{"compound": "LuNbO4", "space_group": "P-4m2", "method": "DFT-PBE", "remark": "doubtful: it includes the strain energy of another functional's geometry", "enthalpy of formation [eV atom⁻¹]": -3.06}
{"compound": "alpha-CsPbI3", "space_group": "No. 221", "method": "vdW-DF2", "calculated lowest direct band-gap energy E_dir [eV]": 1.651}
{"compound": "HfZrMoN3", "space_group": "P3m1", "method": "SevenNet-0 (machine-learned potential)", "atomic volume [Å^3/atom]": 11.4}
{"compound": "tetragonal perovskite BaTiO3", "system": "ε_biax = -1% in the (001) plane", "method": "DFT-PBE", "atomic volume [Å^3/atom]": 13.4, "expt.": "unstrained BaTiO3 (P4mm): volume = 12.86 Å³/atom (diffraction)"}
{"compound": "YAlO3", "space_group": "No. 140", "system": "pressure: 16 GPa", "method": "DFT-PBEsol", "a [Å]": 5.059, "length of lattice vector c [Å]": 7.303, "mass density [g/cm^3]": 5.824, "mean nearest-neighbor separation [Å]": 1.922, "⟨dNN⟩ (Y site, 4-fold coordination) [Å]": 2.282, "expt.": "YAlO3 (perovskite, Pnma) at ambient pressure: density = 5.35 g/cm³ (from unit-cell volume)"}
{"compound": "Mg3CTe", "space_group": "Pm-3m", "system": "+1.2% biaxial strain in the (001) plane", "method": "DFT-r2SCAN", "calculated band gap Eg [eV]": 1.10}
{"compound": "umangite (Cu3Se2)", "method": "DFT-PBE", "density of states within about 0.2 eV of the Fermi energy [states/eV per atom]": 0.854}
{"compound": "Cu3GeO4", "space_group": "Cm", "method": "rev-vdW-DF2", "enthalpy of formation [eV atom⁻¹]": -0.71}
{"compound": "Ti2N2O", "space_group": "No. 36", "method": "DFT (LDA)", "effective mass of electrons [m0]": 0.93}
{"compound": "ZrVMoSi6", "space_group": "No. 3", "method": "DFT-PBEsol", "atomic volume [Å^3/atom]": 14.0}
{"compound": "PdNi3Sn2Si2", "space_group": "No. 6", "method": "DFT-PBEsol", "atomic volume [Å^3/atom]": 15.0}
{"compound": "ordered Ba0.5Sr0.5HfO3", "space_group": "No. 123", "system": "+1% strain applied along the [110] axis", "method": "DFT-PBE", "remark": "doubtful: the cells may differ in a second way, such as a distortion that only some of them made, so their differences needn't come from the stated change", "average Poisson strain [%]": -0.340}
{"compound": "NiPt", "space_group": "No. 3", "system": "+1.6% strain applied along the [001] axis", "method": "DFT-PBE", "a [Å]": 4.583, "b lattice parameter [Å]": 5.345, "length of lattice vector c [Å]": 4.704, "mass density [g/cm^3]": 15.52, "mean nearest-neighbor separation [Å]": 2.615, "min. Ni–1NN distance [Å]": 2.597}
{"compound": "HfPtSe4", "space_group": "No. 10", "method": "MACE-MPA-0 (machine-learned potential)", "remark": "doubtful: it includes the strain energy of another functional's geometry", "enthalpy of formation [eV atom⁻¹]": -0.75}
{"compound": "InSbOF5", "space_group": "C2/m", "system": "+4.5% shear strain between [001] and [010]", "method": "DFT-PBEsol", "mean nearest-neighbor separation [Å]": 1.982, "min. F–1NN distance [Å]": 1.905, "longest F–neighbour distance in the first coordination sphere [Å]": 2.210}
{"compound": "Mg2ZnO3", "space_group": "No. 12", "system": "ε_biax = -3% in the (010) plane", "method": "DFT-PBE", "longest Zn–neighbour distance in the first coordination sphere [Å]": 2.164, "relative change in the (010) interplanar spacing [%]": 1.917}
{"compound": "ordered Ba0.5Sr0.5ZrO3", "space_group": "No. 25", "method": "SevenNet-l3i5 (machine-learned potential)", "min. optical phonon freq. at Γ (imag. as negative) [cm^-1]": 51.99}
{"compound": "ScBa2Cu3O7", "space_group": "No. 47", "system": "pressure: 8 GPa", "method": "DFT-PBEsol", "atomic volume [Å^3/atom]": 11.8}
{"compound": "RbCuTiN2", "space_group": "No. 115", "system": "ε_biax = +1.6% in the (110) plane, all other strains zero", "method": "DFT-PBE", "calculated band gap Eg [eV]": 0.74}
{"compound": "NiMo", "space_group": "No. 123", "method": "PET-OMat-S (machine-learned potential)", "C44 [GPa]": 147.7}
{"compound": "YAlS3", "space_group": "No. 167", "system": "pressure: 2.5 GPa", "method": "PW91", "enthalpy with the Pm-3m phase taken as zero [meV/atom]": -347.5}
{"compound": "ZnSiN2", "space_group": "No. 160", "system": "ε_biax = +1% in the (0001) plane", "method": "GW (G0W0 from PBE)", "calculated band gap Eg [eV]": 1.65}
{"compound": "ordered GaP0.5As0.5", "space_group": "No. 160", "system": "same cell size and shape as In2PAs", "method": "DFT-PBE", "remark": "without LO-TO splitting", "maximum zone-center phonon frequency (no LO-TO splitting) [cm^-1]": 254}
{"compound": "Cd2Zn", "space_group": "No. 194", "system": "pressure: 6 GPa", "method": "DFT-PBE", "density of states within about 0.2 eV of the Fermi energy [states/eV per atom]": 0.320}